* NbZrO₄ (niobium zirconium oxide) [No. 115]: MACE-MPA-0 (machine-learned potential) atomic volume 11 Å³ per atom
* brookite TiO2 [Pbca]: MACE-MPA-0 (machine-learned potential) atomic volume 11 Å³ per atom [experiment: volume 10.72 Å³/atom (diffraction)]
* CsK₃I₂Br₂ [No. 139]: PET-OMat-S+D3(BJ) (machine-learned potential) atomic volume 44 Å³ per atom
* Co-Cu compound CoCu [No. 166]: PBEsol atomic volume 11 Å³ per atom